Compound, Symmetry, Case, Theory, V/N [Å3/atom], expt.
manganese rhodium nickel silicide MnRhNiSi, F-43m, -, PET-OMat-S (machine-learned potential), 12.5, -
yttrium gallium vanadium oxide Y2GaVO7, Cm, -1.5% uniaxial deformation along [010], GGA-PBEsol, 14.2, -
GaBNAs, P-6m2, -, PET-OMat-S+D3(BJ) (machine-learned potential), 17.4, -
indium suboxide, Pn-3m, -, r²SCAN, 21.2, -
niobium, -, at p = 2 GPa, BLYP, 18.6, Nb (Im-3m) at ambient pressure: volume = 17.98 Å³/atom (diffraction)
hafnium titanium nickel silicide HfTi2NiSi4, Pm, -, GGA-PBEsol, 14.8, -
YIrC2, Amm2, -, PET-OMat-S (machine-learned potential), 13.6, -
MgCu2-type ThRu2, -, biaxially strained by +1% in the (001) plane, r²SCAN, 18.6, unstrained ThRu2 (Fd-3m): volume = 18.67 Å³/atom (diffraction)
Bi3SbTe6, R3m, biaxially strained by -2% in the (0001) plane, PBE+D3(BJ), 32.4, -
manganese cobalt gold phosphide Mn2CoAuP2, Pmn21, -, GGA-PBE, 13.8, -
Y4Sb2Te3, P-43m, -, GGA-PBE, 40.8, -
Ge7C, Amm2, -, DFT-LDA, 20.9, -
TlAlH4, I4/mcm, -, GGA-PBE, 12.2, -
tantalum vanadium oxide Ta3VO10, Pm, biaxially strained by +0.75% in the (100) plane, PET-MAD-S 1.6 (machine-learned potential), 13.5, -
Pt2CdZn, P4/mmm, -, PET-OMat-S (machine-learned potential), 16.1, volume = 15.22 Å³/atom (diffraction)
cubic barium titanate, -, +1.5% uniaxial deformation along [111], PET-OMAD-S (machine-learned potential), 12.7, "unstrained BaTiO3 (Pm-3m): volume = 13.14 Å³/atom (298 K, diffraction)"
potassium lanthanum hafnium oxide KLaHf2O6, Amm2, at p = 4 GPa, GGA-PBEsol, 13.3, -
FeSi-type PtAl, -, -, vdW-DF-C09, 14.7, -
rock-salt lithium chloride, Fm-3m, -, r²SCAN, 16.7, volume = 17.00 Å³/atom (diffraction)
HfZr2TiO8, I-42m, -, GGA-PBE, 11.3, -
TaAsCl, R3m, at p = 0.5 GPa, PBE+D3(BJ), 19.1, -
SnPb5C4Ge2, P3m1, at 0.5 GPa, DFT-LDA, 20.0, -
intermetallic RuRhAl, P3m1, -, GGA-PBEsol, 13.5, -
lead titanium hafnium oxide Pb2TiHfO6, P4/mmm, at p = 4 GPa, r²SCAN, 12.9, -